First-principles data

Q: What does hybrid DFT (HSE06) give for Bi substituting for Ge in BaZrGeO5 [C2/c] (1 in 4)?
A: The lattice constant a is 7.277 Å, the lattice constant b is 9.662 Å, the lattice constant c is 7.760 Å, the mean distance from the doped site to its 4 nearest neighbours is 2.086 Å and the change in volume per atom is 3.639 %.

Q: What does DFT (PBEsol) give for the (010) surface of Hf2N2Se [Immm] (12.3 Å film)?
A: The surface energy is 1.03 J/m2.

Task: estimate the DFT (r2SCAN) result for a (0001)-oriented surface of RbMo₃Se₃ [P6₃/m, No. 176] (t_film = 8.9 Å).
Answer: ionization energy 4.51 eV

Q: What does r2SCAN+D3(BJ) give for Hf₂Pt₃S₇Se₃ [Cm, No. 8]?
A: The calculated smallest direct gap is 0.921 eV.

Q: What does DFT (PBEsol) give for a substitutional iron impurity at the palladium site in Sc₂Pd₂Ag [P4/mbm, No. 127] (1 out of 12)?
A: The density of states within about 0.4 eV of the Fermi level is 0.663 states/eV per atom.

Task: estimate the MS-B86bl result for americium phosphide [Fm3̄m, No. 225].
Answer: net moment 3.00 μB/atom

Task: estimate the optB86b-vdW result for InAl4P4Sb [R3m].
Answer: calculated widest gap near the Fermi level 0.344 eV and calculated gap between filled and empty levels 0.344 eV

Q: What does hybrid DFT (HSE06) give for a thin (001)-oriented layer of indium(I) selenide (≈9 Å thick, In → Ag substitution at the outermost In sites)?
A: The calculated band gap is 0.00 eV.

Q: What does N12 give for a substitutional nickel impurity at the gallium site in wurtz-stannite AgCd₂GaS₄ (1 out of 4) (remark: doubtful)?
A: The calculated widest gap near the Fermi level is 0.729 eV.
Experimentally, undoped AgCd2GaS4 (Pmn21) has a band gap of 2.15 eV (300 K).

Q: What does MACE-MPA-0 (machine-learned potential) give for Ba₄Cu₃AuAs₄ [Imm2, No. 44]?
A: The energy of formation is -0.80 eV/atom.

Q: What does PBEsol+SOC give for the (0001) surface of Co2Si3 [P-3m1] (9.3 Å film) (remark: doubtful: a missing or small moment may come from starting with too little spin, or none)?
A: The work function is 4.66 eV.

Q: What does hybrid DFT (HSE06) give for a (100)-oriented surface of Nb₇Ru [I4/mmm, No. 139] (t_film = 11.4 Å)?
A: The calculated band gap is 0.00 eV.

Task: estimate the DFT (PBEsol) result for neutral antisite phosphorus on the calcium sublattice in CaRh₄P₃ [P4/mmm, No. 123] (32-atom host supercell).
Answer: density of states within about 0.4 eV of the Fermi level 0.382 states/eV per atom

Task: estimate the mBEEF result for CuSbSF₂ [Cmcm, No. 63].
Answer: volume 18.5 Å³/atom

Task: estimate the DFT (r2SCAN) result for Ti₃Ir [Fm3̄m, No. 225].
Answer: lattice constant a 6.263 Å

Q: What does DFT (PBEsol) give for Ta₂WGe₆ [C222, No. 21]?
A: The volume is 15.5 Å³/atom.